Calculated properties

Formula, Symmetry, Theory, Remark, Average volume per atom [Å³/atom], measured
K2TlBr3, Immm, MACE-MPA-0 (machine-learned potential), -, 38.1, -
Zn4HgS2Te3, R3m, GGA-PBEsol, -, 25.5, -
Ag4Ni5, C2/m, GGA-PBEsol, -, 13.2, -
CsRbGd2Se4, P2/m, r²SCAN, -, 32.5, -
Rh5IrW2, Amm2, PET-OMAD-S (machine-learned potential), -, 13.9, -
SnInTi4C2, P-6m2, r²SCAN, -, 14.9, -
Ga3In6BP4As6, C2, r²SCAN, -, 23.9, -
elpasolite NiNaRb2F6, -, GGA-PBEsol, doubtful, 14.5, -
ordered Sr0.5Ca0.5O3, C2, MACE-MPA-0 (machine-learned potential), -, 13.7, -
ordered Sn0.6Si0.4, Imm2, GGA-PBEsol, doubtful: it relaxed to a cell whose proportions differ from the given one's by over 8%, 28.3, -
ordered Ge0.5Si0.5O2, Pmmm, r²SCAN, -, 8.6, -
Ag5Zr3, P4/mmm, GGA-PBEsol, -, 18.7, -
strontium tellurate, P2/c, HSE06, -, 14.6, "SrTeO4 (Pbcn): volume = 15.40 Å³/atom (295 K, diffraction)"
BiNiLa3, R-3m, GGA-PBEsol, -, 30.6, -
IrSiTe, P2_1/c, HSE06, -, 19.1, -
GaB3N4, P-43m, PBEsol+D3, -, 7.2, -
Y3ZnGa2, P-3m1, r²SCAN, -, 22.6, -
NdO2, C2/m, r²SCAN, -, 14.3, -
Ni2CoFe2Mn, P4mm, GGA-PBEsol, -, 10.5, -
SrCuGe, I41md, r²SCAN+D3(BJ)-ATM, -, 22.6, -
IrCeSb, Pnma, GGA-PBEsol, -, 21.3, -
IrNiMoHg, I4/mmm, GGA-PBEsol, -, 14.8, -
Sn2Nb, Fddd, GGA-PBEsol, -, 21.9, volume = 22.12 Å³/atom (diffraction)
Ca3Sb2P, P6_3, GGA-PBEsol, -, 28.9, -
ordered PuSe0.5S0.5, P4/mmm, MACE-MPA-0 (machine-learned potential), -, 23.7, -
Ni6ZnGa8, R-3, r²SCAN, -, 13.6, -
Cu2NiCo, R3m, EAM (force field), -, 11.4, -
Pt2Mg5, C2/c, r²SCAN, -, 18.9, -
FeTi3, C2/m, r²SCAN, -, 14.8, -
PbVAsO6, P312, r²SCAN+rVV10, -, 12.6, -
t-lanthanum orthoniobate, -, r²SCAN, -, 14.2, LaNbO4 (C2/c): volume = 13.95 Å³/atom (diffraction)
barium zinc oxide, Pna2_1, MACE-MPA-0+D3(BJ) (machine-learned potential), -, 17.6, BaZnO2 (P3121): volume = 17.00 Å³/atom (diffraction)